Calculations on a neutral Pb vacancy in K2CdPbO4 (P2/m) (32-atom cell, from the pure elements) with MACE-MPA-0 (machine-learned potential) yield a defect formation energy of 6.53 eV.
Calculations on a Rh_Ti⁰ center (site 2 of 2) in tetragonal Ti2Mn2Rh2GaAl (P-4m2) (32-atom cell) with PBEsol yield a mean outward displacement of first-shell atoms from the defect site of 0.010 Å and a max. displacement of host atoms of 0.084 Å.
With HSE12s, we obtain for rhombohedral MgCd5ZnTe7 (R3m) a calculated largest Eg near the Fermi energy of 1.715 eV and a calculated energy separation between the highest filled and lowest empty states of 1.715 eV.
With HSE06, we obtain for a V_Mg⁰ center in tetragonal Mg2Rh5CoB2 (P4/mbm) (40-atom cell, from the pure elements) (remark: doubtful: it includes the strain energy of another functional's geometry) a defect formation energy of 3.40 eV.
With r2SCAN, we obtain for the orthorhombic RbK2Cl3 (010) surface (Immm) (9.5 Å film) a surface energy of 0.14 J/m2.
With BEEF-vdW, we obtain for Sb substituting for Sn in Ba3Pt4Sn4 (I-43m) (12.5% Sb) an electronic DOS in a window of about ±0.4 eV centered on the Fermi energy of 0.603 states/eV per atom.
Calculations on La substituting for Ca in Ca2Ni4InSb3 (C222) (1 in 6) with HSE06 yield an electronic DOS in a window of about ±0.4 eV centered on the Fermi energy of 0.387 states/eV per atom.
With PBEsol+SOC, we obtain for a (001) film of SrMg6La5 (about 8 Å thick ({110} on the underlying cubic axes), with Lu for the outermost La) a work function of 3.46 eV.
With r2SCAN+D3(BJ), we obtain for the orthorhombic ScBiO3 (100) surface (Pnma) (8.8 Å film) a surface energy of 1.20 J/m2.
With BEEF-vdW, we obtain for the orthorhombic Ca6AuZn5 (010) surface (Cmmm) (15.3 Å film) a work function of 3.34 eV.
Calculations on the trigonal ScIn2N3 (11-20) surface (P3m1) (7.0 Å film) with TASK yield a conduction band minimum below the vacuum level of 2.70 eV.
When Co2B (I4/mcm) is measured, the saturation moment per atom is 0.5222 μB (single crystal, easy-axis spontaneous magnetization from Arrott-Belov plots). Calculations on Co2B (I4/mcm) with MS2 yield a magnetic moment per atom of 0.84 μB/atom.
With PBEsol, we obtain for As substituting for O (4-fold site) in In2Si2O7 (Fd-3m) (1 in 28) (remark: doubtful) a calculated energy separation between the highest filled and lowest empty states of 0.200 eV.
With PBEsol, we obtain for the orthorhombic Y2IrSi (010) surface (Amm2) (8.3 Å film) a work function of 3.52 eV.
Calculations on a (010) film of LuNi (about 8 Å thick, with Sc for the outermost Lu) with BEEF-vdW yield an electronic DOS in a window of about ±0.2 eV centered on the Fermi energy of 0.817 states/eV per atom.
With PBEsol, we obtain for orthorhombic InAl2As3 (Pmn21) a volume per atom of 24.5 A^3/atom.
With LDA, we obtain for the (100) surface of SrLa2Sn2 (P4/mbm) (13.5 Å film) an electronic DOS in a window of about ±0.2 eV centered on the Fermi energy of 0.887 states/eV per atom.
Calculations on a Sb_Sn center in orthorhombic Ba2Ga3Sn (Pmm2) (1 in 4) with r2SCAN+SOC yield an electronic DOS in a window of about ±0.4 eV centered on the Fermi energy of 0.421 states/eV per atom.
Calculations on the monoclinic CsAgTeS3 (001) surface (P21/c) (8.2 Å film) with r2SCAN yield a conduction band minimum below the vacuum level of 2.75 eV.
With r2SCAN, we obtain for triclinic BGe5N8 (P1) (far pair) (remark: doubtful: the moment doesn't fit the electron count, so bands are partly filled on this k-mesh) a net μ_spin per cell of 1.5 μB and a maximum atom-resolved spin moment of 0.472 μB.
Calculations on a Li_Pd center (site 2 of 2) in monoclinic Pd2NiAg3Sn2 (Pm) (1 in 8) with MACE-MPA-0 (machine-learned potential) yield a substitution energy E_sub of -0.19 eV.
Calculations on a Sn_Pt⁰ center in tetragonal PtPdSn4 (P4/mmm) (24-atom cell, from the pure elements) with MACE-MPA-0 (machine-learned potential) yield a defect formation energy of 2.30 eV.
Calculations on the tetragonal V4Ru4Ir5 (100) surface (I4/m) (14.5 Å film) with HSE06 (remark: doubtful: it includes the strain energy of another functional's geometry) yield a surface energy of 3.47 J/m2.
Calculations on cubic Ta2MoFe (Fm-3m) with PET-OMat-S (machine-learned potential) yield a volume per atom of 15.6 A^3/atom.